Simulation summary

Crystal & Symmetry & System & Theory & Atomic volume [Å³ per atom] & lab value \\
\hline
orthorhombic Al$_2$Pt$_3$Rh$_3$ & Pmmm, No. 47 & - & GGA-PBEsol & 14.0 & - \\
KZn4Bi3 & P4/mmm, #123 & - & PET-OMat-S (machine-learned potential) & 29.4 & - \\
trigonal LaO$_6$PtSb & P312, No. 149 & - & SevenNet-0 (machine-learned potential) & 14.4 & - \\
Pb2HgO2Cl2 & C2/m & +1.2% biaxial strain in the (010) plane & DFT-LDA & 20.8 & - \\
tetragonal MoSi$_2$Ta$_5$ & P-4m2, No. 115 & - & GGA-PBEsol & 16.0 & - \\
B19 AuTi & Pmma, No. 51 & -0.75% uniaxial deformation along [010] & PET-OMat-S (machine-learned potential) & 17.1 & unstrained AuTi (Pm-3m): volume = 17.23 Å³/atom (diffraction) \\
anti-CdCl2-type Cs$_2$O & - & +3% isotropic strain within the (0001) plane & DFT-LDA & 31.6 & unstrained Cs2O (R-3m): volume = 33.10 Å³/atom (diffraction) \\
β-W & - & -1.5% uniaxial deformation along [110] & PET-OMat-S (machine-learned potential) & 16.3 & unstrained W (Pm-3n): volume = 16.42 Å³/atom (diffraction) \\